{"compound": "PbMnBaSb", "space_group": "Imm2, no. 44", "method": "MACE-MPA-0 (machine-learned potential)", "bulk modulus [GPa]": 36}
{"compound": "VTiZr2Si4", "space_group": "Pmm2, no. 25", "method": "r2SCAN", "longest distance from V to its first shell of neighbours [Å]": 2.545}
{"compound": "Hf2SrBaO6", "space_group": "P4/mmm, no. 123", "system": "uniaxial strain ε = +1.2% along [001]", "method": "PBEsol", "mean electron mass [electron masses]": 0.46}
{"compound": "Ti2AlCuO6", "space_group": "R3, no. 146", "system": "+1.2% biaxial strain parallel to (0001)", "method": "r2SCAN", "calculated smallest direct gap [eV]": 1.107}
{"compound": "Al4RhPt", "space_group": "P4/mmm, no. 123", "system": "uniaxial strain ε = +4.5% along [100]", "method": "PET-MAD-S 1.6 (machine-learned potential)", "volume [Å³ per atom]": 17.6}
{"compound": "Fe4LaBaO7", "space_group": "P6_3mc, no. 186", "method": "r2SCAN", "largest spin moment on one atom [μB]": 3.750}
{"compound": "VNbC", "space_group": "P3m1, no. 156", "method": "WC", "calculated band gap [eV]": 0.00}
{"compound": "Li6MnO4", "space_group": "P63mc", "method": "r2SCAN", "net moment [μB per atom]": 0.45}
{"compound": "Al2ScN3", "space_group": "Cmc2_1, no. 36", "method": "PET-MAD-S 1.6 (machine-learned potential)", "volume [Å³ per atom]": 11.5}
{"compound": "In6P5As", "space_group": "C222, no. 21", "system": "-2.4% biaxial strain parallel to (001)", "method": "PBE", "energy relative to the unstrained cell [meV/atom]": 8.384, "mean in-plane stress, positive in tension [GPa]": -2.124}
{"compound": "AgAu3O2", "space_group": "R-3m", "method": "PBEsol", "remark": "doubtful", "static permittivity": 12.5}
{"compound": "Mo4SSe7", "space_group": "Cm, no. 8", "method": "PBE+D3(BJ)", "remark": "doubtful", "mean electron mass [electron masses]": 0.53}
{"compound": "tetragonal strontium zirconium oxide", "space_group": "I4/mcm, no. 140", "method": "rigid-ion Morse (force field)", "energy relative to the Pnma structure [meV/atom]": 5.65}
{"compound": "Ir4ScGd", "space_group": "F-43m, no. 216", "method": "PBEsol", "net moment [μB per atom]": 1.17}
{"compound": "ReSc2O5", "space_group": "P4/n, no. 85", "method": "r2SCAN+D3(BJ)", "remark": "doubtful: the cell is unstable against strain in DFT", "bulk modulus [GPa]": 167}
{"compound": "Ti4AlN3", "space_group": "P63/mmc", "method": "PBE", "lattice constant a [Å]": 2.993, "lattice constant c [Å]": 23.47, "density [g/cm³]": 4.752, "mean distance to the nearest neighbour [Å]": 2.186, "measured": "a = 2.99, c = 23.37 Å, density 4.76 g/cm³ (hexagonal, calculated from lattice parameters)"}
{"compound": "TaVO5", "space_group": "I4mm", "method": "PBE", "volume [Å³ per atom]": 17.4, "measured": "TaVO5 (Pnma): volume 16.19 Å³/atom (diffraction)"}
{"compound": "SnSiC2", "space_group": "P63mc", "method": "GW (G0W0@PBE)", "calculated band gap [eV]": 2.20}
{"compound": "BaSrTi2O6", "space_group": "R3m", "system": "-2.4% biaxial strain in the (0001) plane", "method": "PBE", "remark": "doubtful", "hole mass (harmonic mean over directions) [m_e]": 1.287}
{"compound": "In3BiO6", "space_group": "R3, no. 146", "system": "+2% biaxial strain parallel to (0001)", "method": "PBEsol", "hole mass (harmonic mean over directions) [m_e]": 2.281, "energy relative to the unstrained cell [meV/atom]": 8.624, "mean in-plane stress, positive in tension [GPa]": 5.239}
{"compound": "HfSn2S6", "space_group": "P-3m1, no. 164", "method": "PBE+D3(BJ)", "hole mass (harmonic mean over directions) [m_e]": 0.845}
{"compound": "CsCl-type AuMg", "system": "15 GPa", "method": "PW91", "density of states within about 0.2 eV of the Fermi level [states/eV per atom]": 0.264, "mean Fermi velocity [10⁵ m/s]": 13.67}
{"compound": "Co5CuSn2", "space_group": "Pmm2", "method": "PBEsol", "volume [Å³ per atom]": 12.6}
{"compound": "SnZnCu2O4", "space_group": "P4mm, no. 99", "method": "LDA", "density of states within about 0.2 eV of the Fermi level [states/eV per atom]": 0.313}
{"compound": "Ti4VZr3Si8", "space_group": "Pmm2, no. 25", "method": "MACE-MPA-0 (machine-learned potential)", "lowest optical phonon at the zone centre (negative if imaginary) [cm⁻¹]": -80.76}
{"compound": "TiWV2O8", "space_group": "Pm, no. 6", "method": "PBE", "density [g/cm³]": 5.971, "mean distance to the nearest neighbour [Å]": 1.921, "lattice constant a [Å]": 4.686, "lattice constant b [Å]": 2.918, "lattice constant c [Å]": 9.389, "β of the conventional cell [°]": 91.01}
{"compound": "TiVO4", "space_group": "Pmc21", "method": "PBEsol", "calculated band gap [eV]": 0.00}
{"compound": "Ti3Nb2N5", "space_group": "I4/mmm, no. 139", "method": "LDA", "density of states within about 0.2 eV of the Fermi level [states/eV per atom]": 0.427}
{"compound": "Pt6GeSi2", "space_group": "P31m, no. 157", "system": "+2.25% biaxial (0001) strain at constant perpendicular cell length", "method": "PBEsol", "remark": "doubtful: the cells may differ in a second way, such as a distortion that only some of them made, so their differences needn't come from the stated change", "mean distance to the nearest neighbour [Å]": 2.439, "shortest distance from Si to its first shell of neighbours [Å]": 2.392, "longest distance from Si to its first shell of neighbours [Å]": 2.392}
{"compound": "WTiO5", "space_group": "Cc, no. 9", "system": "+0.8% biaxial strain parallel to (100)", "method": "PBE", "lattice constant a [Å]": 12.55, "lattice constant b [Å]": 4.931, "lattice constant c [Å]": 5.562, "density [g/cm³]": 6.195, "mean distance to the nearest neighbour [Å]": 1.819, "shortest distance from W to its first shell of neighbours [Å]": 1.778}
{"compound": "Ga4P3As", "space_group": "Amm2", "method": "PBE", "density [g/cm³]": 4.308, "mean distance to the nearest neighbour [Å]": 2.395, "lattice constant a [Å]": 3.935, "lattice constant b [Å]": 7.869, "lattice constant c [Å]": 11.12, "mean distance from the As site to its 4 nearest neighbours [Å]": 2.449}
{"compound": "Ga2InPAs2", "space_group": "Imm2, no. 44", "system": "-3% biaxial (001) strain at constant perpendicular cell length", "method": "HSE06@PBE", "calculated smallest direct gap [eV]": 1.446}